tetragonal B$_{12}$PbSi in P4/mmm was studied in GGA-PBE, where its conduction-band effective mass equals 0.30 m_e. Within DFT-LDA, Y3Sc5N8 in Cmm2 is found to have a computed band gap of 0.00 eV. Within GLLB-SC, wurtzite aluminium arsenide is found to have a hole conductivity effective mass (directional harmonic mean) of 0.320 m_e. Within WC, BaNiSTe in Pmm2 is found to have a formation energy per atom of -1.04 eV per atom. tetragonal TlAlSe$_{2}$ in I4/mcm was studied in GW (G0W0 from PBE), where its computed E$_{g}$^dir equals 0.965 eV. Ge4WSnO8 in P2/m was studied in LAK (remark: doubtful: it includes the strain energy of another functional's geometry), where its formation energy per atom equals -1.45 eV per atom. Within revPBE, a two-dimensional (2D) nanosheet of moly disulfide (uniaxially strained by +0.75% along a shortest lattice vector) is found to have an electron affinity (EA) of 4.30 eV. tetragonal ScAg$_{2}$ in I4/mmm was studied in DFT-LDA (remark: doubtful: it includes the strain energy of another functional's geometry), where its formation energy per atom equals -0.37 eV per atom. Within DFT-LDA, orthorhombic lead monoselenide in Cmcm ([100] axis strained uniaxially by +2.4%) is found to have an E$_{strained}$ − E$_{unstrained}$ of 2.556 meV per atom and an axial stress under uniaxial loading (tensile positive) of 1.335 GPa. Within MACE-MPA-0 (machine-learned potential), trigonal InGaP$_{2}$ in P3m1 is found to have a cell volume per atom of 23.8 Å^3/atom. rhombohedral AlVC$_{2}$ in R3m was studied in AM05 (remark: doubtful: it includes the strain energy of another functional's geometry), where its formation energy per atom equals 0.23 eV per atom. orthorhombic SnSi$_{5}$ in Imm2 was studied in GGA-PBEsol, where its longest Sn bond length in the first coordination shell equals 2.590 angstrom. Within PBEsol+D3(BJ), rhombohedral elemental antimony in R$\bar{3}$m (relaxed from P21/m) is found to have a computed band gap of 0.00 eV. Experiment gives Sb (amorphous) a band gap of 0.1 eV. orthorhombic Sr$_{2}$WO$_{5}$ in Pnma (biaxially strained by +3% in the (001) plane) was studied in PBE0@PBE, where its computed E$_{g}$^dir equals 5.347 eV. As measured, unstrained Sr2WO5 (Pna21) has a band gap of 4.0 eV (powder, UV-vis diffuse reflectance). wurtzite zinc monosulfide in P6$_{3}$mc (biaxially strained by +2% in the (0001) plane) was studied in Stillinger-Weber (force field), where its E$_{strained}$ − E$_{unstrained}$ equals 4.481 meV per atom and its average in-plane stress (tensile positive) equals 1.860 GPa. trigonal MoReS$_{2}$Se$_{2}$ in P3m1 was studied in PBE+D3(BJ), where its formation energy per atom equals -0.55 eV per atom. Within GGA-PBEsol, Sc2InAlN4 in R-3m (+2.4% biaxial strain in the (0001) plane) is found to have a conduction-band effective mass of 0.54 m_e. tetragonal SbAl in I4$_{1}$/amd was studied in GGA-PBE, where its D$_{calc}$ equals 5.297 g/cm³, its mean nearest-neighbor separation equals 2.890 angstrom, its a-axis lattice constant equals 4.086 angstrom, its lattice parameter c equals 11.17 angstrom and its average of the 12 shortest interatomic distances from the Sb site equals 3.270 angstrom. Experiment gives SbAl (cubic, F-43m) a density of 4.26 g/cm³ (298 K). Within GGA-PBEsol, monoclinic yttrium orthoniobate in P2$_{1}$ is found to have a conduction-band effective mass of 1.46 m_e. Within EAM (force field), trigonal TiCu in P3m1 is found to have a polycrystalline shear modulus in the Voigt-Reuss-Hill approximation of 32.52 GPa, a polycrystalline Young's modulus (Hill) of 88.10 GPa, a single-crystal elastic constant C11 of 137.9 GPa, a single-crystal elastic constant C12 of 94.38 GPa, a single-crystal elastic constant C13 of 64.95 GPa and a single-crystal elastic constant C33 of 186.3 GPa. Experimentally, TiCu (amorphous) has a Young's modulus of 98.1 GPa. BeMgO2 in P3m1 was studied in AM05, where its computed band gap equals 4.36 eV. trigonal SiGe in P$\bar{3}$m1 was studied in Tersoff (force field), where its cell volume per atom equals 21.3 Å^3/atom. Within SevenNet-l3i5 (machine-learned potential), orthorhombic FeCoNi$_{2}$B$_{2}$ in Fmm2 ([010] axis strained uniaxially by +1.2%) is found to have a cell volume per atom of 8.9 Å^3/atom. A freestanding sheet of Mo₂ReS₅Se (+1% uniaxial strain along a shortest lattice vector) was studied in GGA-PBEsol, where its density of states N(E) averaged over approximately E$_{F}$ ± 0.2 eV equals 0.461 states/eV per atom, its E$_{strained}$ − E$_{unstrained}$ equals 0.626 meV per atom and its in-plane uniaxial stress (+ tensile, − compressive) equals 0.943 N/m. anti-CdCl2-type dicesium oxide (biaxially strained by -1.2% in the (0001) plane) was studied in DFT-LDA (remark: without LO-TO splitting), where its highest Γ-point phonon frequency equals 335 cm^-1. hexagonal CaCuP in P6$_{3}$/mmc was studied in DFT-LDA, where its computed band gap equals 0.00 eV. When CaCuP (hexagonal, planar Cu-P sheets, P63/mmc) is measured, the band gap is 0.9 eV (film, optical transmission and reflection). tetragonal Li$_{2}$PdH$_{4}$ in I4/mmm was studied in DFT-LDA, where its conduction-band effective mass equals 0.33 m_e. Within GGA-PBEsol, orthorhombic Ba$_{3}$In$_{2}$O$_{3}$S$_{3}$ in Imm2 is found to have a conduction-band effective mass of 0.40 m_e. Mg2HgZnO4 in P4mm (+3.6% shear strain between [110] and [001]) was studied in LAK (remark: doubtful: the gap is so narrow that the bands may be crossed or inverted), where its computed E$_{g}$^dir equals 0.868 eV. Within DFT-LDA, monoclinic zirconium titanate in P2$_{1}$ ([010] axis strained uniaxially by -3%) is found to have a longest Zr bond length in the first coordination shell of 2.215 angstrom and a mean transverse normal strain of 1.455 %. rock-salt BaTe in Fm-3m (-4.5% uniaxial strain along [111]) was studied in GGA-PBEsol, where its a-axis lattice constant equals 6.942 angstrom, its D$_{calc}$ equals 5.273 g/cm³, its mean nearest-neighbor separation equals 3.471 angstrom, its shortest Te–neighbor distance in the first coordination shell equals 3.471 angstrom, its longest Te bond length in the first coordination shell equals 3.471 angstrom and its mean transverse normal strain equals 1.612 %. In experiments on unstrained BaTe (B1, Fm-3m), a = 7.005 Å. In experiments on unstrained BaTe (Fm-3m), the density is 5.13 g/cm³ (298 K). Within GGA-PBE, cubic chromium(III) nitride (remark: not the ground state; doubtful) is found to have a cell volume per atom of 9.0 Å^3/atom. In experiments on it, the volume is 8.92 Å³/atom (diffraction).